Calculated properties

Formula, Space group, Case, Theory, Remark, Result, experimental value
Mo2Co3Ni3, P-6m2, on the lattice of Mo2Ru3Ni3, DFT-r2SCAN, -, density of states within about 0.2 eV of the Fermi level 1.110 states/eV per atom, -
orthorhombic Cd2Ni3Ir3, Pmmm, -, DFT-PBEsol, -, density of states within about 0.2 eV of the Fermi level 1.339 states/eV per atom; spin polarisation near the Fermi level -1.10 %; shear modulus (Hill average) 68.86 GPa; Young's modulus (Hill average) 187.1 GPa; largest spin moment on one atom 0.067 μB; Poisson's ratio (Hill average) 0.358, -
rhombohedral Zn4Sn3S3Se4, R3m, -, PET-OMat-S (machine-learned potential), doubtful: it relaxed to a cell whose proportions differ from the given one's by over 8%, formation energy -0.5 eV per atom, -
tetragonal Co4PtFe3, P4/mmm, -, DFT-PBEsol, -, formation energy 0.0 eV per atom, -
monoclinic Al5IrNb2, C2/m, -, r2SCAN+D3(BJ)-ATM, -, formation energy -0.3 eV per atom, -
rhombohedral BiFeO3, R3c, +1.8% shear strain between [1-100] and [11-20], r2SCAN+rVV10, -, electron effective mass 4.08 electron masses, -
hexagonal BiPd2Te, P-6m2, -, DFT-HSE06, -, density of states within about 0.2 eV of the Fermi level 0.385 states/eV per atom; mean Fermi velocity 6.598 10⁵ m/s, -
orthorhombic CaSe2, Pnnm, -, CAM-B3LYP, -, calculated band gap 5.5 eV, -
Zr3V2C3N2, I4/mmm, -, vdW-DF3-opt1, -, density of states within about 0.2 eV of the Fermi level 0.517 states/eV per atom, -
HgGaSSe, P63mc, on the lattice of InGaSSe, r2SCAN+D3(BJ), -, density of states within about 0.2 eV of the Fermi level 0.594 states/eV per atom, -
tetragonal V2Ta5, I4/mmm, -, DFT-r2SCAN, -, volume 17 Å³ per atom, -
monoclinic InScY6N8, P2/m, -1.5% biaxial strain in the (100) plane, DFT-r2SCAN, -, lattice constant a 5.980 Å; lattice constant b 3.364 Å; lattice constant c 11.07 Å; density 6.087 g/cm³; mean distance to the nearest neighbour 2.365 Å; shortest distance from Sc to its first shell of neighbours 2.297 Å, -
monoclinic Ba2P2O7 (barium diphosphate), C2/m, -, DFT-HSE06, -, formation energy -2.9 eV per atom, -
Heusler GaCo2Fe, -, at 1.5 GPa, DFT-r2SCAN, -, magnetic moment 1.3 μB per atom, GaCo2Fe (Fm-3m) at ambient pressure: net moment 1.26 μB/atom
rhombohedral Cd3HgSe2Te2, R3m, -, SOGGA, -, volume 31 Å³ per atom, -
Rb3OsO4, I4/mmm, -, MACE-MPA-0 (machine-learned potential), -, elastic constant C44 10.79 GPa; Poisson's ratio (Hill average) 0.325; longitudinal speed of sound in a polycrystal 3.177 km/s; transverse speed of sound in a polycrystal 1.618 km/s; elastic Debye temperature 197.1 K, -